Simulation summary

r2SCAN+rVV10 run on chalcopyrite cadmium germanium arsenide finished: direction-averaged coefficient of linear thermal expansion (CLTE) at room temperature = 6.1 ppm/°C, linear thermal expansivity α averaged over the range 300–1000 K = 6.6 ppm/°C, direction-averaged linear thermal expansivity at room temperature from a full quasi-harmonic calculation = 6.3 ppm/°C, Gruneisen constant at room temperature = 0.74, thermal pressure slope αV·KT at room temperature = 1.2 MPa/K, zero-point lattice expansion ΔV/V = 0.35 % of volume
r²SCAN run on Al₆C₃N₂ (R-3m) finished: direction-averaged coefficient of linear thermal expansion (CLTE) at room temperature = 4.7 ppm/°C, linear thermal expansivity α averaged over the range 300–1000 K = 6.5 ppm/°C, direction-averaged linear thermal expansivity at room temperature from a full quasi-harmonic calculation = 4.7 ppm/°C, Gruneisen constant at room temperature = 1.00, thermal pressure slope αV·KT at room temperature = 2.4 MPa/K, zero-point lattice expansion ΔV/V = 0.85 % of volume
r²SCAN run on β-Li3TaO4 (C2/c) finished: direction-averaged coefficient of linear thermal expansion (CLTE) at room temperature = 18.9 ppm/°C, direction-averaged linear thermal expansivity at room temperature from a full quasi-harmonic calculation = 21.0 ppm/°C, Gruneisen constant at room temperature = 1.62, thermal pressure slope αV·KT at room temperature = 5.4 MPa/K, zero-point lattice expansion ΔV/V = 1.52 % of volume, 300 K volume = 9.53 Å3/atom; vs measured: volume = 9.43 Å³/atom (293 K, diffraction)
r²SCAN run on double perovskite strontium yttrium ruthenate finished: direction-averaged coefficient of linear thermal expansion (CLTE) at room temperature = 8.1 ppm/°C, linear thermal expansivity α averaged over the range 300–1000 K = 9.2 ppm/°C, direction-averaged linear thermal expansivity at room temperature from a full quasi-harmonic calculation = 8.4 ppm/°C, Gruneisen constant at room temperature = 1.45, thermal pressure slope αV·KT at room temperature = 3.6 MPa/K, zero-point lattice expansion ΔV/V = 0.63 % of volume